First-principles data

Crystal	Space group	System	Theory	Remark	Result	experiment
intermetallic NiSn	P6_3/mmc	-	r2SCAN	-	rigidity modulus 54 GPa; Young's modulus (Y) 143 GPa	-
MgCdSi2P4	I-4	-	r2SCAN	-	atomic volume 21.0 Å^3/atom	-
intermetallic ScZrMnAl3	P6_3mc	-	r2SCAN	-	ρ 4.28 g/cm^3; energy relative to the most stable decomposition products 11 meV atom⁻¹; cohesive energy 4.47 eV per atom; density of states at the Fermi level 0.41 per eV per atom	-
r-BN	R3m	-	r2SCAN	-	atomic volume 9.3 Å^3/atom	BN (F-43m): volume = 5.91 Å³/atom (diffraction)
Ta2Ag2Al2C	R-3m	-	r2SCAN	-	ρ 9.87 g/cm^3; cohesive energy 5.55 eV per atom; density of states at the Fermi level 0.169 per eV per atom	-
titanium vanadium oxide (Ti3VO6)	R3	-	SCAN	-	largest atomic magnetic moment 1.84 Bohr magnetons; μ_0M_s 0.11 T; unsigned degree of spin polarisation at E_F 100 %; E(lowest non-FM order) − E(FM) 68 meV per magnetic atom	-
HgMnO3	P-1	-	r2SCAN+U	-	atomic volume 12.0 Å^3/atom	-
ZrPt6Sn	Fm-3m	(211) surface	r2SCAN	-	surface energy γ 1.88 J m⁻²	-
Re2Mn4Fe8Si4Bi5	Cmmm	-	r2SCAN	-	formation enthalpy 0.12 eV per atom	-
zirconium rhenium nitride (Zr7ReN8)	Fm-3m	-	PBEsol	-	rigidity modulus 162 GPa; Young's modulus (Y) 409 GPa	-
scandium gallium nitride (Sc7GaN7)	P4/nmm	-	r2SCAN	-	elongation of the Wulff polyhedron 1; relative area of the most exposed facet family in the Wulff construction 95 %	-
manganese iridium silicide (Mn4Ir7Si6)	Im-3m	-	r2SCAN	-	largest atomic magnetic moment 4.01 Bohr magnetons; μ_0M_s 0.00 T; unsigned degree of spin polarisation at E_F 0.00 %; E(lowest non-FM order) − E(FM) -31 meV per magnetic atom	-
sodium thallium oxide (NaTlO2)	R-3m	-	HSE06	-	net magnetization 0.00 μB per atom	-
Ra3GaN3	P63/m	-	r2SCAN	-	ρ 7.42 g/cm^3; energy relative to the most stable decomposition products -15 meV atom⁻¹; cohesive energy 3.61 eV per atom; density of states at the Fermi level 0.01 per eV per atom	-
LiMn2Si2Te6	P312	-	the study of a magnetic slab (r2SCAN)	-	m_surf − m_bulk for the most magnetic element -0.13 Bohr magnetons	-
B5C6N5	Cc	-	DD-RSH-CAM	-	computed band gap E_g 1.34 eV	-
cobalt zirconium germanide (Co2ZrGe)	Fm-3m	elements: metals	r2SCAN	-	lowest E_f (antisite pair) 3.00 eV	-
Li4RhH4F	I4/m	-	r2SCAN+rVV10	-	net magnetization 0.00 μB per atom	-
yttrium chromium tungsten oxide (Y11CrW12O48)	P2/m	-	r2SCAN+U	the magnetic order is undecided	net magnetization 0.21 μB per atom	-
antiperovskite Ba3SnO	-	-	HSE06	-	computed band gap E_g 0.00 eV	-
rubidium copper telluride (RbCuTe)	P2_13	-	PBEsol	-	ρ 5.13 g/cm^3; energy relative to the most stable decomposition products 64 meV atom⁻¹	-
Zr3Ti3W4Se17S3	P3	-	r2SCAN+rVV10	-	net magnetization 0.00 μB per atom	-
Tl2Al2W3MoO16	P3m1	-	r2SCAN+rVV10	-	rigidity modulus 31 GPa; Young's modulus (Y) 78 GPa	-
cobalt nickel silicide (CoNi3Si8)	Pm-3m	(111) face	r2SCAN	on (111), next to Si	r2SCAN final-state (FS) energy of H2O split into neighbouring adsorbates -0.77 eV	-
ZnSe2O5	Pbcn	temperature: 300, carriers: holes, doping: 19	strained cells' stresses (r2SCAN+rVV10)	-	longitudinal modulus used as AMSET input 118 GPa	-
Ba2PCl	R-3m	-	HSE06	-	computed E_g^dir 1.83 eV; computed electronic band gap E_g with SOC included 1.81 eV	-
cobalt rhodium germanide (CoRhGe2)	C2/m	-	r2SCAN	-	bulk modulus B 169 GPa	-
intermetallic CsPd3	R-3	-	r2SCAN	-	ρ 6.67 g/cm^3; energy relative to the most stable decomposition products 275 meV atom⁻¹; cohesive energy 3.01 eV per atom; density of states at the Fermi level 0.52 per eV per atom	-
CuHgZnAlTe4	I-4	H_i defect	r2SCAN+rVV10, against HSE06's band edges	-	ionization energy of the deepest defect level, measured from the nearer band edge 0.75 eV; depth of the donor charge transition level from the CBM 0.86 eV; acceptor ionisation energy (E_A − E_V) 0.75 eV	-
KBa14GdSc16O40	Pm	-	r2SCAN	the magnetic order is undecided	largest atomic magnetic moment 6.86 Bohr magnetons; μ_0M_s 0.07 T; E(lowest non-FM order) − E(FM) 0.0 meV per magnetic atom	-
zinc uranium oxide (ZnUO4)	P2_1/c	(11-1) face	r2SCAN	-	IP 6.66 eV	-
manganese iron silicide (MnFeSi)	P3m1	-	r2SCAN	the magnetic order is undecided	largest atomic magnetic moment 2.65 Bohr magnetons; μ_0M_s 0.37 T; unsigned degree of spin polarisation at E_F 99 %	-